| Formula | Symmetry | Case | Theory | Result | experiment |
|---|---|---|---|---|---|
| IrPdCuAl | F-43m | +0.5% uniaxial strain along [110] | MACE-MPA-0 (machine-learned potential) | strain-induced change in total energy 0.184 meV/atom; uniaxial stress (tension positive) 0.867 GPa | - |
| Ni6Ge2Si | P-62m | -1% biaxial strain in the (0001) plane | DFT (PBEsol) | 300 K lattice-scattering resistivity in the basal plane 21.99 μΩ·cm; phonon-limited resistivity along the c axis at 300 K 14.87 μΩ·cm; electron-phonon interaction constant lambda 0.258; mean free path of electrons at 300 K 8.842 nm | - |
| PdPbF6 | R-3 | -1% biaxial strain in the (0001) plane | GW (G₀W₀@HSE06) | theoretical minimum vertical band gap 5.643 eV | - |
| Lu4S2TeSeH4 | C2/m | - | DD-r²SCANH | theoretical bandgap 2.9 eV | - |
| In4NAs3 | P3m1 | at 6 GPa | r²SCAN+SOC | V/N 23 Å^3/atom | - |
| CaTl2I4 | C2/m | at 1 GPa | DFT (PBEsol) | theoretical bandgap 2.6 eV | - |
| tin(IV) selenide (SnSe2) | R-3m | - | rVV10 | V/N 28 Å^3/atom | SnSe2 (P-3m1): volume 25.74 Å³/atom (diffraction) |
| Ta3Li2 | I4/mmm | on the lattice of Ta3Cu2 | optB86b-vdW | DOS near E_F (about ±0.2 eV) 0.624 states/eV per atom | - |
| TaRu2 | I4/mmm | - | DFT (PBEsol) | E_form -0.1 eV atom⁻¹ | - |
| T′-phase lanthanum cuprate | - | +3% biaxial strain in the (110) plane | OFR2 | DOS near E_F (about ±0.2 eV) 0.116 states/eV per atom | - |
| Ge6SiC | P3m1 | +1.5% biaxial strain in the (0001) plane | HISS | DOS near E_F (about ±0.2 eV) 0.047 states/eV per atom; strain-induced change in total energy 5.902 meV/atom; mean in-plane stress (negative in compression) 3.161 GPa | - |
| RbLi2SbBr6 | R-3 | +0.8% biaxial strain in the (0001) plane | DFT (r2SCAN) | theoretical minimum vertical band gap 3.291 eV | - |